Calculated properties

| Crystal | Symmetry | System | lab value | Functional | Remark | Result |
|---|---|---|---|---|---|---|
| cubic BAs | F-43m | - | band gap 1.82 eV (cubic (zinc blende), single crystal, 300 K, UV-visible absorption) | HSE06@PBE | - | calculated widest gap near the Fermi level 1.850 eV; calculated gap between filled and empty levels 1.850 eV |
| Ge3Si5 | No. 25 | Ga atom occupying a Ge lattice site (GaGe) (site 1 of 3), sublattice concentration 1/12 | - | DFT-PBEsol | doubtful | substitution energy 0.50 eV |
| Hf2CoCuGe2 | No. 160 | - | - | DFT (r2SCAN) | doubtful: it includes the strain energy of another functional's geometry | formation energy -0.55 eV per atom |
| TiMoAl6 | C2/m | neutral Mo-on-Al antisite (next to 8 Al, 2 Mo and 2 Ti), 24-atom cell, from the pure elements | - | DFT (r2SCAN) | - | formation energy 1.46 eV |
| (111)-oriented CaF2-type cobalt disilicide surface | - | film 6.1 angstroms in thickness | - | DFT (LDA) | - | mean distance to the nearest neighbour 2.264 Å; distance between the film's outermost nuclei 4.396 Å; shortest distance between two atoms 2.258 Å |
| CaCdF4 | No. 166 | In atom occupying a Ca lattice site (InCa), sublattice concentration 1/4 | - | MACE-MPA-0 (machine-learned potential) | - | substitution energy 5.28 eV |
| AlBN2 | No. 26 | - | - | HSE06@PBE | - | calculated smallest direct gap 6.081 eV |
| hexagonal nickel(II) telluride | - | neutral H at an interstitial site (H(i)), cell size N_atoms = 32 | - | DFT (r2SCAN) | - | density of states within about 0.4 eV of the Fermi level 0.564 states/eV per atom |